Calculated properties

Within PET-MAD-S 1.6 (machine-learned potential), a (11-20)-oriented Ga2NP surface (#156) (3.5 Å slab) is found to have a surface energy γ of 0.36 J/m^2.

Within DFT-LDA, a (001)-oriented aluminium surface (22.1 Å slab) is found to have a surface energy γ of 1.16 J/m^2. As measured, Al (Fm-3m) has a mean surface energy of 1.08 J/m² (at the melting point).

Within GGA-PBEsol, a (11-20) film of aluminium diboride (thickness ≈ 8 Å, Mg substituted for the outermost Al) is found to have an electronic density of states near the Fermi level (within about 0.2 eV) of 0.206 states/eV per atom.

a (11-20)-oriented CuPt-ordered In0.5Ga0.5Sb surface (11.4 Å slab) was studied in r2SCAN meta-GGA, where its E_vac − E_CBM equals 3.99 eV.

Within GGA-PBE, Sn2TiSiO8 (#156) is found to have an orientationally averaged effective hole mass (harmonic average) of 3.060 m0.

Substitutional bromine on the selenium site (site 3 of 4) in W2SSe2Te (#156) (dopant: Br, 25%) was studied in vdW-DF-C09 (remark: doubtful), where its net magnetic moment of the simulation cell (spin only) equals 0.293 μ_B and its largest on-site spin moment equals 0.208 μ_B.

Substitutional copper on the cadmium site in HgCd2F6 (#164) (1 of 8 replaced) was studied in r2SCAN meta-GGA, where its net magnetic moment of the simulation cell (spin only) equals 1 μ_B and its largest on-site spin moment equals 0.788 μ_B.

Sn3Mg4SiN8 (#156) was studied in GGA-PBE (remark: doubtful), where its C44 equals 53.75 GPa, its Hill-averaged Poisson ratio equals 0.287, its aggregate compressional wave velocity VP equals 6.642 km/s, its polycrystalline transverse sound velocity equals 3.632 km/s and its Debye temperature from elastic constants equals 506.4 K.

The (100) surface of SnGeO4 (I-4m2) (3.9 Å film) was studied in GGA-PBEsol, where its VBM depth below vacuum equals 7.53 eV.

Within GFN1-xTB (tight binding), GeC3 (#115) is found to have a bulk elastic modulus of 291 GPa.

Within r2SCAN meta-GGA, a sheet of ordered WSe1.5S0.5 (#8) (1-layer slab) is found to have a computed Eg^dir of 1.738 eV.

Within r2SCAN meta-GGA, B1 aluminium nitride is found to have a computed VBM–CBM gap of 5.47 eV. In the lab, AlN (hexagonal, P63mc) shows a band gap of 6.28 eV (0 K).

Within HSE06@PBE, YAlO3 (R-3c) is found to have a computed Eg^dir of 7.032 eV.

Within GGA-PBEsol, the (11-20) surface of wurtzite SnC (P63mc) (8.9 Å film, hydrogen-capped) is found to have an E_vac − E_CBM of 2.45 eV.

Within HSE06@PBE, silver aluminum ditelluride (#43) is found to have a computed VBM–CBM gap of 2.01 eV. Experimentally, AgAlTe2 (I-42d) has a band gap of 2.3 eV.

Within r²SCAN+D3(BJ), a (110)-oriented zinc-blende mercury(II) selenide surface (6.6 Å slab) (remark: doubtful: it includes the strain energy of another functional's geometry) is found to have a surface energy γ of 0.33 J/m^2.